Calculated properties

## Tl2H2I3Br (Fmm2, orthorhombic), +1% biaxial strain in the (001) plane
HISS results
calculated minimum direct band gap: 3.045 eV
E(ε) − E(0): 0.541 meV/atom
average of the two in-plane principal stresses (tension taken as positive): 0.256 GPa

## SrAuPtSi2 (strontium gold platinum silicide) (I-4m2, tetragonal)
HSE12s+SOC results
calculated Eg: 0.00 eV

## PtTiCuAl3 (Pmm2)
HISS results
density of states N(E) averaged over approximately EF ± 0.2 eV: 0.317 states/eV per atom

## Na2H2SSe (Pm, monoclinic)
WC results
remark: doubtful
hole conductivity effective mass (directional harmonic mean): 0.697 m_e

## HfV3N2 (hafnium vanadium nitride) (Amm2, orthorhombic), on the lattice of HfZr3N2
DFT (LDA) results
calculated Eg: 0.00 eV

## wurtzite gallium nitride
PBEsol on HSE06 bands + spin-orbit coupling results
mobility of holes parallel to the basal plane at T = 300 K: 67.02 cm2/V·s
c-axis μp at 300 K: 53.05 cm2/V·s
300 K average hole mobility in the plane of the applied strain: 60.04 cm2/V·s
μh (300 K, perpendicular to the strained plane): 67.02 cm2/V·s
measured: hole mobility 10 cm²/(V s) (298 K, low field), hole mobility 30 cm²/(V s) (wurtzite), hole mobility 10 cm²/(V s)

## InGaS2 (indium gallium sulfide) (Pmn2_1, orthorhombic), -2.4% uniaxial strain along [010]
r²SCAN+D4 results
E(ε) − E(0): 4.244 meV/atom
uniaxial tensile stress (negative in compression): -2.510 GPa

## NaCaP (sodium calcium phosphide) (F-43m, cubic)
DFT-PBEsol results
low-frequency dielectric constant: 10.2

## Cd3Zn2S3Se2 (R3m)
DFT-PBEsol results
remark: without LO-TO splitting
top zone-centre optical mode: 326 1/cm

## Ba3In4O9 (R3)
DFT-PBEsol results
remark: without LO-TO splitting
top zone-centre optical mode: 645 1/cm

## FrMnBr2Cl (Cmcm, orthorhombic)
DFT-PBEsol results
remark: not the ground state
calculated Eg: 0.93 eV

## Mg2Hg2ZnTe5 (R3m)
DFT-r2SCAN results
ΔEf: -0.60 eV/atom

## SrCd3Ga (I4mm)
DFT-r2SCAN results
average volume per atom: 25.1 Å^3/atom

## magnesium iodide (R-3m, rhombohedral)
HSE06+D3 results
lowest Γ-point phonon frequency excluding acoustic modes (imaginary reported as negative): 62.39 1/cm

## Ag-Pd-Au-Sn compound Ag2Pd2AuSn (P1, triclinic)
r²SCAN+SOC results
average volume per atom: 17.0 Å^3/atom

## CGe2Pb2Si3 (C2, monoclinic)
DFT-r2SCAN results
average volume per atom: 21.9 Å^3/atom

## cobalt monosilicide (Pnma, orthorhombic), +1% uniaxial strain along [010], other dimensions held
DFT-PBEsol results
remark: without LO-TO splitting
top zone-centre optical mode: 457 1/cm
measured: unstrained CoSi (B20 cubic, P213): highest zone-centre phonon 423.4 cm⁻¹ (single crystal, 40 K, inelastic neutron scattering)

## La-Ga compound La3Ga2 (I4/mmm, tetragonal)
DFT-HSE06 results
calculated Eg: 0.00 eV

## Pd-Au-Pt-Sn compound PdAuPtSn2 (P3m1, trigonal)
DFT-r2SCAN results
ρ_calc: 12.46 g/cm^3
mean distance to the closest neighbouring atom: 2.713 angstrom
lattice parameter along the a axis: 4.455 angstrom
c: 5.705 angstrom
mean distance between the platinum site and the 11 closest atoms: 2.891 angstrom

## cadmium germanium nitride (I-42d, tetragonal), +1.6% biaxial strain in the (001) plane
DFT (LDA) results
calculated minimum direct band gap: 0.836 eV

## AlGe2Sb (I-42d, tetragonal)
DFT-r2SCAN results
remark: without LO-TO splitting
top zone-centre optical mode: 368 1/cm

## Mg4GeSiO8 (P3m1, trigonal)
rigid-ion Morse (force field) results
compression modulus: 110 GPa

## Nb2IrCu (P4/mmm)
DFT-PBEsol results
density of states N(E) averaged over approximately EF ± 0.2 eV: 0.952 states/eV per atom
Hill-averaged shear modulus GH: 72.97 GPa
polycrystalline Young's modulus (Hill): 196.7 GPa
elastic modulus C11: 361.5 GPa
elastic modulus C12: 120.5 GPa
elastic modulus C13: 174.2 GPa

## Sn3GeSi (R3m, rhombohedral)
DFT-r2SCAN results
lattice parameter along the a axis: 4.368 angstrom
c: 53.42 angstrom
ρ_calc: 5.155 g/cm^3
mean distance to the closest neighbouring atom: 2.604 angstrom
minimum first-shell distance around Si: 2.405 angstrom
d_max from Si to its first coordination shell: 2.652 angstrom